Computed values

Task: estimate the r2SCAN meta-GGA result for trigonal CoScAsTe in No. 156.
Answer: modulus of elasticity in shear 32 GPa and elastic modulus 82 GPa

Task: estimate the r²SCAN+rVV10 result for triclinic TaFe3Se5 in No. 2.
Answer: formation energy from the elements -0.54 eV per atom

Task: estimate the r²SCAN+rVV10 result for trigonal BiNi2Mg in No. 147.
Answer: volume 17.6 Å3/atom

Task: estimate the r²SCAN+rVV10 result for defect chalcopyrite cadmium gallium selenide.
Answer: formation energy from the elements -0.73 eV per atom

Task: estimate the r²SCAN+D4 result for monoclinic tellurium dioxide (TeO2) in No. 11.
Answer: formation energy from the elements -1.01 eV per atom
In experiments on TeO2 (P41212), the formation enthalpy is -322.7 kJ/mol, or -1.115 eV per atom.

Task: estimate the DD-r²SCANH with spin-orbit coupling result for triclinic MoRb10As14O2S2I2 in No. 1.
Answer: theoretical energy band gap 1.74 eV

Q: What does r2SCAN meta-GGA give for HgZnF4 in C2/c?
A: The net spin moment is 0.00 μB per atom.

Task: estimate the r2SCAN meta-GGA result for the Ti4AlN3 MAX phase(10-12) surface.
Answer: surface energy 2.16 J/m²